Simulation summary

According to DFT-PBEsol, Fe₅Rh₄Co [P4/m] has a calculated band gap E_g of 0.0 eV.
According to DFT-HSE06, Na₃PS₄ [I-42m] has a calculated band gap E_g of 3.9 eV. Experiment gives Na3PS4 (P-421c) a band gap of 4.05 eV (powder, UV-vis diffuse reflectance).